Computed values

| Crystal | Space group | Case | Method | Result | measured |
|---|---|---|---|---|---|
| Ni₂SmAs₂ | P4/nmm | - | r2SCAN meta-GGA | spread of the superconducting gap over the Fermi surface in r2SCAN, with any correction for spin-orbit coupling 151 %; London penetration depth without defects in r2SCAN, with any correction for spin-orbit coupling 60 nm; coherence length without defects in r2SCAN, with any correction for spin-orbit coupling 827 nm; product of λ and the phonons' mean square energy in r2SCAN, with any correction for spin-orbit coupling 93 meV²; logarithmic mean energy of the phonons that couple 10.9 meV | - |
| Pd$_{5}$Ga$_{3}$ | Pbam | compare: mixture | DFT (PBEsol) | volume in PBEsol 14.30 Å³ per atom; formation energy in PBEsol -0.666 eV per atom | volume = 14.35 Å³/atom (diffraction) |
| orthorhombic ZnSiN$_{2}$ | Pna2$_{1}$ | gap: G0W0, wavelength: 193, period: 100, width: 30, height: 150 | Meep, on r²SCAN with the gap of G₀W₀@r²SCAN | wire-grid extinction ratio at 193 nm 5.3 dB; wire-grid transmittance at 193 nm 63 % | - |
| TaRu$_{2}$ | I4/mmm | - | r²SCAN+rVV10, with independent particles | film's extinction coefficient k at 365 nm 4.23; film's refractive index n at 365 nm 3.07 | - |
| CdInAlS$_{4}$ | I$\bar{4}$ | - | r²SCAN+rVV10 | lattice thermal conductivity in its best direction at 300 K by the Boltzmann equation in r2SCAN 6.69 W/(m K) | - |
| SrRh4Si3 | P21/m | - | r2SCAN meta-GGA | shear modulus 60 GPa; Young's modulus 158 GPa | - |
| FeAl$_{5}$ | I4/mcm | - | r2SCAN meta-GGA | bulk modulus 96 GPa | - |
| Sc2Rh3Ge5 | C2/c | (010) surface | DFT (PBEsol) | work function 4.5 eV | - |
| Ti3Ru4Si | Im-3m | (321) surface | r2SCAN meta-GGA | surface energy 2.9 J/m² | - |
| Ti$_{4}$Ge$_{3}$Si | P2$_{1}$/m | - | r2SCAN meta-GGA | plasma energy in r2SCAN 2.02 eV; resistivity at 300 K of a square wire 8 nm wide in r2SCAN 72.8 μΩ cm; phonon-limited resistivity at 77 K by Ziman's formula in r2SCAN 3.17 μΩ cm; Drude lifetime of the electrons at 300 K in r2SCAN 38.6 fs; rise of the phonon-limited resistivity with temperature at 300 K 0.394 % per K; ratio of the highest to the lowest resistivity by direction in r2SCAN 1.09 | - |
| Ag$_{2}$TeS | Cmc2$_{1}$ | - | r²SCAN+rVV10 | formation energy 0.0 eV per atom | - |
| OsSi$_{2}$ (110) | Cmce | - | r2SCAN meta-GGA | work function 4.9 eV | - |
| Ti6Sn2Si | P-62m | - | r²SCAN, with independent particles | film's extinction coefficient k at 365 nm 2.58; film's refractive index n at 365 nm 2.15 | - |
| PtBe$_{2}$ | Fddd | - | r2SCAN meta-GGA | net magnetic moment 0.0 μB per atom | - |
| Ho$_{3}$O$_{4}$I | Cmcm | - | r2SCAN meta-GGA | volume 17 Å³ per atom | - |
| Bi$_{6}$TiO$_{8}$(PO$_{4}$)$_{2}$ | C2 | - | r²SCAN with independent particles and HSE06's gap, at long wavelengths | long-wave birefringence by independent particles 0.056; long-wave refractive index by independent particles 2.13 | - |